First-principles data

1. (11$\bar{2}$0)-oriented InGaAsSb surface [P3m1], 8.5 Å thin film: DFT (LDA) average distance from each atom to its closest neighbor 2.530 Å, height difference between the highest and lowest nuclei in the film 7.529 Å, shortest nearest-neighbor distance 2.418 Å
2. (11$\bar{2}$0)-oriented In$_{2}$PAs surface [R3m], 4.3 Å thin film: MACE-MPA-0+D3(BJ) (machine-learned potential) γ$_{surf}$ 0.63 J/m^2
3. (100)-oriented Cu$_{4}$Al$_{3}$ surface [C2/m], 4.2 Å thin film: DFT (r2SCAN) calculated band gap 0.00 eV; vs observed: bulk Cu4Al3 (monoclinic): band gap 0 eV (metallic, no gap)
4. Ge$_{2}$Si$_{7}$C [Cm]: DFT (PBE) electronic DOS in a window of about ±0.4 eV centered on the Fermi energy 0.060 states/eV per atom
5. (001)-oriented In surface [Im$\bar{3}$m], 9.3 Å thin film: DFT (PBEsol) average distance from each atom to its closest neighbor 3.170 Å, height difference between the highest and lowest nuclei in the film 7.075 Å, shortest nearest-neighbor distance 3.161 Å
6. GeSi7 [Cmm2], (010) surface, 9.5 Å film, hydrogen-capped: DFT (PBE) surface energy referenced to the bulk and molecular H$_{2}$ 0.423 J/m^2
7. Ca$_{2}$Be$_{4}$As$_{3}$P [P1]: DFT (PBE) calculated largest spacing between adjacent energy levels near the Fermi level 0.628 eV, calculated electronic gap between occupied and empty levels 0.628 eV
8. Mg$_{2}$GeSiO$_{6}$ [R3], tin at the magnesium position (site 2 of 2), site fraction 1/8: LAK (remark: doubtful: it includes the strain energy of another functional's geometry) substitution energy 7.25 eV
9. (100)-oriented FeCoB$_{2}$ surface [Pmn2$_{1}$], 9.0 Å thin film: DFT (PBE) average distance from each atom to its closest neighbor 1.933 Å, height difference between the highest and lowest nuclei in the film 7.404 Å, shortest nearest-neighbor distance 1.784 Å
10. (10$\bar{1}$0)-oriented WTiC$_{2}$ surface [R$\bar{3}$m], 3.5 Å thin film: DFT (PBEsol) WF 3.91 eV
11. WSnTe$_{2}$Se$_{2}$ [P$\bar{1}$]: optB88-vdW cell volume per atom 30.3 Å3/atom
12. Ti [P6/mmm], (10-10) surface, 10.6 Å film: DFT (PBE) electronic DOS in a window of about ±0.2 eV centered on the Fermi energy 1.322 states/eV per atom
13. AlB2-type NbB$_{2}$ [P6/mmm]: DFT (r2SCAN) formation enthalpy -0.76 eV/atom; vs observed: formation enthalpy -251 kJ/mol
14. beta-Si$_{3}$N$_{4}$ [P6$_{3}$/m], germanium at the silicon position, site fraction 1/12: DFT (PBEsol) (remark: doubtful: it includes the strain energy of another functional's geometry) substitution energy 2.77 eV
15. HfTi2N3 [Immm]: DFT (PBE) unit-cell parameter a 3.092 Å, unit-cell edge length b 4.370 Å, c-axis lattice parameter 9.263 Å, density 8.390 g cm⁻³, average distance from each atom to its closest neighbor 2.149 Å, shortest nearest-neighbor distance 2.131 Å
16. (100)-oriented NiZrP$_{2}$ surface [P4/nmm], 5.4 Å thin film: DFT (PBE) WF 4.34 eV
17. (110)-oriented antifluorite Li$_{2}$O surface, 13.1 Å thin film: HSE06@PBE ionization energy 6.15 eV
18. 6R-PbI2 [R-3m], sheet, 2 layers: PBE+D3(BJ) cleavage energy 0.20 J/m^2
19. TaWMo$_{2}$S$_{8}$ [P3m1]: GFN1-xTB (tight binding) (remark: doubtful: it relaxed to a cell whose proportions differ from the given one's by over 8%) electronic DOS in a window of about ±0.4 eV centered on the Fermi energy 0.247 states/eV per atom, VRH shear modulus G 26.32 GPa, Hill-averaged Young's modulus 68.57 GPa, elastic stiffness coefficient c$_{11}$ 163.0 GPa, elastic stiffness coefficient c$_{12}$ 44.04 GPa, elastic stiffness coefficient c$_{13}$ 12.96 GPa
20. (11$\bar{2}$0)-oriented wurtzite BN surface, 6.4 Å thin film: PET-OMAD-S (machine-learned potential) γ$_{surf}$ 2.51 J/m^2
21. WMoCuAl$_{5}$ [P4/mmm]: DFT (PBEsol) formation enthalpy -0.20 eV/atom
22. (100)-oriented VNbO$_{4}$ surface [Imm2], 3.9 Å thin film: DFT (PBEsol) largest atomic spin magnetic moment 1.109 μ_B
23. HfTiSSe$_{3}$ [P3m1], neutral titanium self-interstitial, supercell size: 24 atoms, reference: pure elements: PBE+D3(BJ) formation energy E$_{f}$ -1.88 eV
24. SnSSe [C2/m], 2D slab, thickness of 3 layers: HSE06@PBE electron affinity 5.12 eV
25. BiSbS3 [Cm], sheet, 2 layers: PBE+D3(BJ) cleavage energy 0.34 J/m^2
26. 4H-SiC, neutral vacancy on the carbon sublattice (site 1 of 2), 32-atom supercell: HSEsol calculated largest spacing between adjacent energy levels near the Fermi level 1.337 eV, calculated electronic gap between occupied and empty levels 0.195 eV; vs observed: undoped SiC (4H, P63mc): band gap 3.3 eV
27. Ti$_{3}$NbC$_{2}$ [Imm2], neutral vacancy on the niobium sublattice, 24-atom supercell: DFT (PBEsol) electronic DOS in a window of about ±0.4 eV centered on the Fermi energy 0.646 states/eV per atom
28. Mg3Cu5 [Amm2]: PET-MAD-S 1.6 (machine-learned potential) (remark: without LO-TO splitting) highest phonon wavenumber at q = 0 (without LO–TO splitting) 294 cm^-1
29. (010)-oriented HfNbAl$_{6}$ surface [C2/m], 5.8 Å thin film: DFT (PBE) average distance from each atom to its closest neighbor 2.716 Å, height difference between the highest and lowest nuclei in the film 4.076 Å, shortest nearest-neighbor distance 2.668 Å
30. 2H-WS$_{2}$ [P6$_{3}$/mmc], 2D slab, thickness of 2 layers: r2SCAN+D3(BJ) cleavage energy 0.48 J/m^2
31. anti-CdCl2-type Y$_{2}$C: DFT (PBEsol) calculated band gap 0.00 eV; vs observed: band gap 0 eV (metallic, no gap)
32. (10$\bar{1}$1)-oriented PdCo$_{2}$Si$_{6}$ surface [P$\bar{3}$m1], 12.4 Å thin film: DFT (PBE) WF 4.90 eV